Computed values

sphalerite (ZnS) was studied in SevenNet-0 (machine-learned potential), where its volume equals 20 Å3/atom. Measurements on it find a volume of 20.51 Å³/atom (diffraction). Ca2TiSiO6 in Fm-3m (+1.2% uniaxial strain along [001]) was studied in DFT-PBE, where its volume equals 11 Å3/atom. In experiments on unstrained Ca2TiSiO6 (Fm-3m), the volume is 10.17 Å³/atom (diffraction). Ba2ScTaO6 in #25 (uniaxially strained by -3% along [100]) was studied in DFT-PBE (remark: doubtful), where its hole effective mass (harmonic mean over directions) equals 1.628 m0. CuInI3Br in #8 was studied in PBE+D3(BJ) (remark: doubtful: the gap is so narrow that the bands may be inverted), where its hole effective mass (harmonic mean over directions) equals 0.938 m0. Within DFT (r2SCAN), Y2ZnP2Br2 in #160 is found to have a volume of 28 Å3/atom. Within DFT-PBE, Mn2NiCuSb2 in #160 is found to have a density of states N(E) averaged over approximately EF ± 0.2 eV of 0.330 states/eV per atom, a spin polarization P close to the Fermi level of 8.93 % and a maximum local spin moment of 4.543 μ_B. Within DFT-PBEsol, Cs2PdF4 in I4/mmm is found to have a density of states N(E) averaged over approximately EF ± 0.2 eV of 0.240 states/eV per atom. Within DFT-PBEsol, rutile GeO2 in #136 is found to have a theoretical smallest valence-to-conduction band gap at the same k-point of 1.141 eV. Experimentally, it has a band gap of 4.6 eV (rutile). Within GW (G0W0 from PBE), GeSiO4 in #216 is found to have a theoretical smallest valence-to-conduction band gap at the same k-point of 7.376 eV. simple cubic Sn was studied in PET-MAD-S 1.6 (machine-learned potential), where its Hill-averaged shear modulus GH equals 24.92 GPa, its Young's modulus (Voigt–Reuss–Hill average) equals 63.09 GPa, its elastic stiffness constant C11 equals 106.6 GPa, its elastic stiffness constant C12 equals 14.15 GPa and its elastic stiffness constant C44 equals 16.05 GPa. Experiment gives Sn (I41/amd) a Young's modulus of 50 GPa (293 K, annealed). Experiment gives Sn (β, I41/amd) a shear modulus of 18.4 GPa (293 K). Within DFT-PBEsol, Na3Cl2Br in #139 (ε_biax = +3% in the (110) plane) (remark: without LO-TO splitting) is found to have a highest-frequency Γ mode without LO–TO splitting of 206 cm-1. Co2Pd in #164 (ε_biax = -3% in the (0001) plane) was studied in MACE-MPA-0 (machine-learned potential), where its strain energy equals 32.70 meV/atom and its average in-plane stress (tensile positive) equals -15.06 GPa. Zn2SnSiO6 in #14 was studied in SevenNet-0 (machine-learned potential) (remark: without LO-TO splitting), where its highest-frequency Γ mode without LO–TO splitting equals 746 cm-1. Within GFN1-xTB (tight binding), InB7N4P4 in #25 is found to have a volume of 13 Å3/atom. Bi4O4TeSe in #65 (ε = +2% along [010], all other strain components zero) was studied in DFT-PBE (remark: doubtful: the gap is so narrow that the bands may be crossed or inverted), where its theoretical smallest valence-to-conduction band gap at the same k-point equals 0.836 eV. Within HSE06@PBE, GaAl2PAs2 in #156 is found to have a theoretical smallest valence-to-conduction band gap at the same k-point of 2.203 eV. Within DFT (r2SCAN), CoAgAl2 in #123 (uniaxially strained by +2% along [001]) is found to have a softest optical mode frequency at q = 0 (negative if unstable) of 85.87 cm-1. Zn5S4Se in #160 was studied in LAK, where its theoretical bandgap energy equals 2.7 eV. Within DFT-PBEsol, WIn2B2 in #44 is found to have an E_f of 0.5 eV/atom. A sheet of HfNbSeSTe2 (+1.2% uniaxial strain in its plane, at right angles to a shortest lattice vector) was studied in DFT (LDA), where its theoretical bandgap energy equals 0.0 eV. Mn3Co3GaSi in #99 was studied in SevenNet-l3i5 (machine-learned potential) (remark: doubtful: it relaxed to a cell whose proportions differ from the given one's by over 8%; without LO-TO splitting), where its highest-frequency Γ mode without LO–TO splitting equals 424 cm-1. Within HSE03, BiVC2 in #186 is found to have a theoretical smallest valence-to-conduction band gap at the same k-point of 0.996 eV. Within DFT-PBE, Lu2MnGa8 in P4/mmm is found to have an E_f of -0.4 eV/atom. A sheet of CaSn3O4 (+2% biaxial strain in its plane) was studied in PET-MAD-S 1.6+D3(BJ) (machine-learned potential), where its strain energy equals 5.617 meV/atom and its mean normal membrane stress (tension positive) equals 1.163 N/m.